α-Sr2CrO4 (I4/mmm): calculated and measured properties

Lattice constant c. Calculations give 12.52 Å with DFT-PBEsol, 12.65 Å with DFT-r2SCAN and 12.73 Å with DFT-PBE. In the lab it is 12.505 Å (powder XRD).

Néel temperature. Calculations give 82 K with r2SCAN linear response, Monte Carlo and 82 K with DFT-r2SCAN. In the lab it is 112 K (roughly, by magnetisation, on a polycrystal) and 117 K (K2NiF4 type, powder, muon spin rotation).

Lattice constant a. Calculations give 3.785 Å with DFT-r2SCAN, 3.751 Å with DFT-PBEsol and 3.808 Å with DFT-PBE. Measurements give 3.819 Å (powder XRD).